First-principles data

- L10 CoPt (space group P4/mmm), parallel spins: PBEsol+SOC density of states within about 0.4 eV of the Fermi energy 1.218 states/eV per atom, highest spin moment of any atom 1.786 μB, maximum absolute m_orb over all atomic sites 0.080 μB [experiment: CoPt (P4/mmm): ordered moment = 1.7 μB (for Co, on a powder)]
- MoPt₄Ni₃ (space group I4/mmm): GAM density of states within about 0.2 eV of the Fermi energy 1.364 states/eV per atom
- C₄H₈I₄Sn (space group P-42₁c), under 1.5 GPa pressure: rVV10 V/N 16.9 Å^3/atom [experiment: C4H8I4Sn (P-421c) at ambient pressure: volume = 19.25 Å³/atom (298 K, diffraction)]
- Rb₂LiNF₆ (space group Fm-3m): LDA V/N 12.0 Å^3/atom